{"formula": "B2 TiRu", "sg": "Pm-3m", "case": "at 5 GPa", "xc": "PET-OMat-S (machine-learned potential)", "volume [Å³/atom]": 14, "experiment": "TiRu (Pm-3m) at ambient pressure: volume 14.42 Å³/atom (diffraction)"}
{"formula": "rhombohedral AlIn4P2Sb3", "sg": "R3m, #160", "case": "+2.25% equibiaxial strain in (0001)", "xc": "MACE-MPA-0 (machine-learned potential)", "energy relative to the unstrained cell [meV/atom]": 8.704, "mean in-plane stress, positive in tension [GPa]": 1.988}
{"formula": "orthorhombic Zn2Ta", "sg": "Cmmm, #65", "case": "-0.8% strain applied along the [001] axis", "xc": "PET-OMat-S (machine-learned potential)", "volume [Å³/atom]": 16}
{"formula": "zinc-blende ZnTe", "case": "(001) in-plane biaxial strain of +1.6%, no out-of-plane cell relaxation", "xc": "PBE+D3(BJ)", "energy relative to the unstrained cell [meV/atom]": 3.625, "mean in-plane stress, positive in tension [GPa]": 1.691}
{"formula": "trigonal HfSiC2", "sg": "P3m1, #156", "case": "sheared by +0.75% between the [1-100] and [0001] axes", "xc": "GW (G0W0@PBE)", "theoretical band gap [eV]": 1.5}
{"formula": "tetragonal Mg2SSe", "sg": "P-4m2, #115", "xc": "PET-MAD-S 1.6 (machine-learned potential)", "formation energy [eV/atom]": -1.6}
{"formula": "gamma''-FeN", "xc": "PBE", "volume [Å³/atom]": 9, "experiment": "volume 9.99 Å³/atom (diffraction)"}
{"formula": "cubic Laves phase Al2Sr", "xc": "r2SCAN", "density of states within about 0.2 eV of the Fermi level [states/eV per atom]": 0.434}